w-AlN (pressure: 8 GPa) was studied in PBEsol, where its atomic volume equals 10.1 Å³/atom. In the lab, AlN (P63mc) at ambient pressure shows a volume of 10.43 Å³/atom (diffraction).
Within PBE, CrB-type NbB (space group Cmcm) (+1% uniaxial strain along [010]) is found to have an atomic volume of 11.6 Å³/atom. Measurements on unstrained NbB (Cmcm) find a volume of 11.39 Å³/atom (diffraction).
SrLi (space group Pm3̄m) was studied in PBEsol, where its atomic volume equals 36.6 Å³/atom.
WNbC2 (space group Imm2) was studied in r²SCAN, where its atomic volume equals 11.0 Å³/atom.
ZnO (space group F4̄3m) (under biaxial strain of +1.5% in the (111) plane) was studied in PBE+D3, where its atomic volume equals 12.5 Å³/atom. Experiment gives unstrained ZnO (P63mc) a volume of 11.90 Å³/atom (293 K, diffraction).
rock-salt RbBr was studied in PET-OMAD-S (machine-learned potential), where its atomic volume equals 40.1 Å³/atom. As measured, RbBr (Fm-3m) has a volume of 40.65 Å³/atom (diffraction).
Within PBEsol, CsCl-type SbIn (space group Pm3̄m) is found to have an atomic volume of 25.9 Å³/atom. As measured, SbIn (F-43m) has a volume of 33.98 Å³/atom (diffraction).
Within PBEsol, NbW₃ (space group Fm3̄m) is found to have an atomic volume of 16.1 Å³/atom.
CaF2 (space group Fm-3m) was studied in PET-OMAD-S (machine-learned potential), where its atomic volume equals 13.3 Å³/atom. In experiments on CaF2 (Fm-3m), the volume is 13.59 Å³/atom (298 K, diffraction).
Within PET-OMat-S (machine-learned potential), body-centered cubic Mo (under biaxial strain of -1.6% in the (001) plane) is found to have an atomic volume of 15.5 Å³/atom. Measurements on unstrained Mo (Im-3m) find a volume of 15.59 Å³/atom (diffraction).
rock-salt YSe (space group Fm-3m) was studied in PBEsol, where its atomic volume equals 23.0 Å³/atom. As measured, it has a volume of 23.19 Å³/atom (diffraction).
Within SevenNet-0 (machine-learned potential), γ-CuBr (pressure: 1.5 GPa) is found to have an atomic volume of 22.5 Å³/atom. In experiments on CuBr (F-43m) at ambient pressure, the volume is 23.09 Å³/atom (diffraction).
Within PET-OMAD-S (machine-learned potential), fcc Au is found to have an atomic volume of 16.9 Å³/atom. Experimentally, Au (Fm-3m) has a volume of 16.88 Å³/atom (293 K, diffraction).
TaMo (space group P4/nmm) (4 + 4 superlattice) was studied in EAM (force field), where its atomic volume equals 16.7 Å³/atom.
AlB2-type NbB₂ (space group P6/mmm) was studied in SevenNet-l3i5 (machine-learned potential), where its atomic volume equals 9.4 Å³/atom.
ordered CsI₀.₇₅Cl₀.₂₅ (space group Im3̄m) was studied in LDA, where its atomic volume equals 40.3 Å³/atom.
Within PBE, BeZnTe₂ (space group P4̄m2) is found to have an atomic volume of 25.9 Å³/atom.
Within PET-OMat-S (machine-learned potential), Ni₂AgGe (space group Fm3̄m) is found to have an atomic volume of 13.3 Å³/atom.
B4 MgSe was studied in PET-OMat-S (machine-learned potential), where its atomic volume equals 27.0 Å³/atom.
theta-TaN (space group P-6m2) (+1.5% uniaxial strain along [1-100]) was studied in PBEsol, where its atomic volume equals 10.7 Å³/atom. In the lab, unstrained TaN (P-6m2) shows a volume of 10.78 Å³/atom (diffraction).
dolomite CaMgC₂O₆ (under biaxial strain of -1% in the (0001) plane) was studied in PBEsol, where its atomic volume equals 10.5 Å³/atom. Measurements on unstrained CaMgC2O6 (R-3) find a volume of 10.71 Å³/atom (diffraction).
InScN2 (space group P3m1) was studied in PET-OMat-S (machine-learned potential), where its atomic volume equals 15.3 Å³/atom.
Na (space group R3̄m) was studied in PBEsol, where its atomic volume equals 36.4 Å³/atom. When Na (Im-3m) is measured, the volume is 37.98 Å³/atom (78 K, diffraction).
T2-MgAl2C2 (space group P-3m1) was studied in PET-OMat-S (machine-learned potential), where its atomic volume equals 11.5 Å³/atom. In the lab, MgAl2C2 (P-3m1) shows a volume of 11.49 Å³/atom (298 K, diffraction).
Within PBE+D3(BJ), CsHgBr₃ (space group Pm3̄m) is found to have an atomic volume of 35.2 Å³/atom. In the lab, it shows a volume of 38.42 Å³/atom (diffraction).
Within r²SCAN, L12 YPt₃ (space group Pm3̄m) is found to have an atomic volume of 17.2 Å³/atom. When it is measured, the volume is 16.84 Å³/atom (diffraction).
Within PBE, rock-salt BaS (space group Fm3̄m) (under biaxial strain of -1% in the (001) plane) is found to have an atomic volume of 33.5 Å³/atom. Experimentally, unstrained BaS (Fm-3m) has a volume of 32.58 Å³/atom (diffraction).
rock-salt CaS (space group Fm3̄m) was studied in LDA, where its atomic volume equals 21.7 Å³/atom. Experimentally, it has a volume of 23.03 Å³/atom (diffraction).
CsCl-type LiAg was studied in LAK, where its atomic volume equals 17.2 Å³/atom. Experiment gives it a volume of 15.90 Å³/atom (diffraction).
Within PBE, WNbMo2 (space group P2/m) is found to have an atomic volume of 16.4 Å³/atom.
Within PBEsol, scheelite-type SrMoO₄ (space group I4₁/a) is found to have an atomic volume of 14.4 Å³/atom. Experiment gives it a volume of 14.71 Å³/atom (diffraction).
zinc-blende ZnSe (space group F4̄3m) (under uniaxial strain of +2% in the [001] direction) was studied in Stillinger-Weber (force field), where its atomic volume equals 22.9 Å³/atom. In experiments on unstrained ZnSe (F-43m), the volume is 22.55 Å³/atom (diffraction).